1. hexagonal GaYO$_{3}$ (P6$_{3}$cm), In$_\text{Ga}$, 1/6 substitution: DFT-HSE06 computed largest eigenvalue gap in the neighborhood of the Fermi level 4.516 eV, computed gap between the highest occupied and lowest unoccupied levels 4.516 eV
2. monoclinic Zn$_{4}$Mg$_{3}$S$_{7}$ (Cm), V$_\text{S}$ (q = 0) (site 7 of 7), 42 atoms/cell: rev-vdW-DF2 computed largest eigenvalue gap in the neighborhood of the Fermi level 2.023 eV, computed gap between the highest occupied and lowest unoccupied levels 2.023 eV
3. scheelite-type ZrSiO$_{4}$, Pt$_\text{Si}$, 1/8 substitution: DD-RSH-CAM computed largest eigenvalue gap in the neighborhood of the Fermi level 4.747 eV, computed gap between the highest occupied and lowest unoccupied levels 4.747 eV [lab value: undoped ZrSiO4 (I41/amd): band gap = 7.1 eV (estimate from synchrotron-excited luminescence spectra)]
4. 15R-ZnS (R3m), Bi$_\text{Zn}$ (site 4 of 5), 1/15 substitution: DFT-PBEsol computed largest eigenvalue gap in the neighborhood of the Fermi level 1.124 eV, computed gap between the highest occupied and lowest unoccupied levels 0.000 eV [lab value: undoped ZnS (sphalerite, F-43m): band gap = 3.6 eV (at Γ)]
5. Sr5Bi2O2 (P4/mmm), Ba substituting for Sr (12-fold site), 1 in 20: DD-r2SCANH computed largest eigenvalue gap in the neighborhood of the Fermi level 1.529 eV, computed gap between the highest occupied and lowest unoccupied levels 1.529 eV
6. cristobalite-type GeO$_{2}$ (P4$_{1}$2$_{1}$2), O$_\text{i}$ (q = 0), 24 atoms/cell: DFT-HSE06 computed largest eigenvalue gap in the neighborhood of the Fermi level 4.469 eV, computed gap between the highest occupied and lowest unoccupied levels 4.469 eV [lab value: undoped GeO2 (rutile, P42/mnm): band gap = 4.6 eV]
7. YRhZn4 (F-43m): DFT-HSE06 computed largest eigenvalue gap in the neighborhood of the Fermi level 0.484 eV, computed gap between the highest occupied and lowest unoccupied levels 0.484 eV
8. chalcopyrite GaCuTe$_{2}$ (I-42d), As$_\text{Ga}$, 1/8 substitution: DFT (LDA) computed largest eigenvalue gap in the neighborhood of the Fermi level 0.258 eV, computed gap between the highest occupied and lowest unoccupied levels 0.258 eV [lab value: undoped GaCuTe2 (I-42d): band gap = 1.2 eV]
9. CdZn7S6Te2 (Cm), Se substituting for Te (next to 1 Cd and 3 Zn), 1 in 4: DFT-PBEsol computed largest eigenvalue gap in the neighborhood of the Fermi level 0.869 eV, computed gap between the highest occupied and lowest unoccupied levels 0.869 eV
10. pseudobrookite-type TiAl$_{2}$O$_{5}$, Ir$_\text{Al}$, 1/12 substitution: DFT-HSE06 computed largest eigenvalue gap in the neighborhood of the Fermi level 2.944 eV, computed gap between the highest occupied and lowest unoccupied levels 2.944 eV
11. monoclinic Pb$_{5}$Mg$_{3}$S$_{7}$Se (Cm): TASK computed largest eigenvalue gap in the neighborhood of the Fermi level 0.932 eV, computed gap between the highest occupied and lowest unoccupied levels 0.932 eV
12. rutile SnO$_{2}$: r2SCAN+rVV10 computed largest eigenvalue gap in the neighborhood of the Fermi level 1.817 eV, computed gap between the highest occupied and lowest unoccupied levels 1.817 eV [lab value: band gap = 3.5 eV (rutile)]
13. Ge6SSeTe4 (P3m1), Sn substituting for Ge (site 3 of 6), 16.7% Sn: rVV10 computed largest eigenvalue gap in the neighborhood of the Fermi level 0.323 eV, computed gap between the highest occupied and lowest unoccupied levels 0.323 eV
14. rhombohedral MoWS$_{4}$ (R3m): PBE0 computed largest eigenvalue gap in the neighborhood of the Fermi level 1.875 eV, computed gap between the highest occupied and lowest unoccupied levels 1.875 eV [lab value: MoWS4 (alloy, P63/mmc): band gap = 1.4 eV (photoluminescence at ambient conditions)]
15. monoclinic Zn$_{8}$S$_{3}$Te$_{5}$ (Pm), V$_\text{Zn}$ (q = 0) (site 8 of 8), 32 atoms/cell: DD-r2SCANH (remark: doubtful: the moment doesn't fit the electron count, so bands are partly filled on this k-mesh) computed largest eigenvalue gap in the neighborhood of the Fermi level 1.337 eV, computed gap between the highest occupied and lowest unoccupied levels 0.000 eV, net spin magnetic moment per cell 0.500 Bohr magnetons, max. atomic spin moment m$_{s}$ 0.235 Bohr magnetons
16. monoclinic Ga$_{2}$In$_{2}$S$_{3}$Te (Pm): AM05 computed largest eigenvalue gap in the neighborhood of the Fermi level 0.942 eV, computed gap between the highest occupied and lowest unoccupied levels 0.942 eV
17. monoclinic CdK$_{2}$N$_{12}$ (C2/m), V$_\text{K}$ (q = 0), 45 atoms/cell: DFT-r2SCAN computed largest eigenvalue gap in the neighborhood of the Fermi level 3.419 eV, computed gap between the highest occupied and lowest unoccupied levels 0.000 eV
18. anatase TiO$_{2}$ (I4$_{1}$/amd), H$_\text{O}$, doped with 2.78% hydrogen: DFT-HSE06 computed largest eigenvalue gap in the neighborhood of the Fermi level 3.575 eV, computed gap between the highest occupied and lowest unoccupied levels 0.000 eV [lab value: undoped TiO2 (anatase, I41/amd): band gap = 3.26 eV]
19. monoclinic NaK$_{2}$BP$_{2}$ (C2/m): B3LYP computed largest eigenvalue gap in the neighborhood of the Fermi level 2.860 eV, computed gap between the highest occupied and lowest unoccupied levels 2.860 eV
20. Ba3CaGe2O8 (P-3m1): DD-r2SCANH computed largest eigenvalue gap in the neighborhood of the Fermi level 7.395 eV, computed gap between the highest occupied and lowest unoccupied levels 7.395 eV
21. TeSe$_{2}$, Po$_\text{Te}$ in a sheet, 1/12 substitution: DFT-PBEsol (remark: doubtful) computed largest eigenvalue gap in the neighborhood of the Fermi level 1.444 eV, computed gap between the highest occupied and lowest unoccupied levels 1.444 eV
22. monoclinic Al$_{2}$ScYN$_{4}$ (P2/m), Ti$_\text{Sc}$, 1/4 substitution: DFT-r2SCAN computed largest eigenvalue gap in the neighborhood of the Fermi level 0.827 eV, computed gap between the highest occupied and lowest unoccupied levels 0.000 eV
23. rhombohedral CuCs$_{5}$As$_{2}$ (R-3m): DD-RSH-CAM (remark: doubtful: the step to a band edge, which was taken from another method's bands, may not hold here) computed largest eigenvalue gap in the neighborhood of the Fermi level 1.602 eV, computed gap between the highest occupied and lowest unoccupied levels 1.602 eV
24. cubic perovskite URbO$_{3}$, Cs$_\text{Rb}$, 1/8 substitution: DFT-r2SCAN computed largest eigenvalue gap in the neighborhood of the Fermi level 1.459 eV, computed gap between the highest occupied and lowest unoccupied levels 1.270 eV
25. monoclinic SnHfGe$_{2}$O$_{8}$ (Pm), S$_\text{O}$ (site 6 of 8), 1/32 substitution: DD-RSH-CAM computed largest eigenvalue gap in the neighborhood of the Fermi level 3.643 eV, computed gap between the highest occupied and lowest unoccupied levels 3.643 eV
26. tetragonal AlMg$_{2}$NaS$_{4}$ (I-42m): DFT-HSE06 computed largest eigenvalue gap in the neighborhood of the Fermi level 4.460 eV, computed gap between the highest occupied and lowest unoccupied levels 4.460 eV
27. Cd2STe (P3m1): DFT-r2SCAN computed largest eigenvalue gap in the neighborhood of the Fermi level 0.437 eV, computed gap between the highest occupied and lowest unoccupied levels 0.437 eV
28. hexagonal Al$_{2}$SrP$_{2}$ (P6$_{3}$/mmc): DFT-HSE06 computed largest eigenvalue gap in the neighborhood of the Fermi level 0.685 eV, computed gap between the highest occupied and lowest unoccupied levels 0.685 eV
29. triclinic Al$_{4}$Cs$_{4}$AsTe$_{7}$ (P1), well-separated dopants: DFT-HSE06 computed largest eigenvalue gap in the neighborhood of the Fermi level 1.544 eV, computed gap between the highest occupied and lowest unoccupied levels 1.411 eV, net spin magnetic moment per cell 2 Bohr magnetons, max. atomic spin moment m$_{s}$ 0.416 Bohr magnetons, E(pair) − E(isolated defects) 0.004 eV
30. delafossite InCuO$_{2}$, Pd$_\text{Cu}$, 1/7 substitution: sX-LDA computed largest eigenvalue gap in the neighborhood of the Fermi level 1.267 eV, computed gap between the highest occupied and lowest unoccupied levels 1.267 eV, net spin magnetic moment per cell 1 Bohr magnetons, max. atomic spin moment m$_{s}$ 0.807 Bohr magnetons
31. B3 AlP, B$_\text{Al}$, 1/27 substitution: DFT (LDA) computed largest eigenvalue gap in the neighborhood of the Fermi level 1.442 eV, computed gap between the highest occupied and lowest unoccupied levels 1.442 eV [lab value: undoped AlP (F-43m): band gap = 2.45 eV (300 K, indirect)]
32. trigonal Sn$_{5}$S$_{8}$Se$_{2}$ (P-3m1), Br$_\text{S}$ (site 3 of 4), 1/24 substitution: BEEF-vdW (remark: doubtful: the moment doesn't fit the electron count, so bands are partly filled on this k-mesh) computed largest eigenvalue gap in the neighborhood of the Fermi level 0.599 eV, computed gap between the highest occupied and lowest unoccupied levels 0.000 eV [lab value: undoped SnS1.6Se0.4 (alloy, P-3m1): band gap = 1.9 eV (300 K, piezoreflectance)]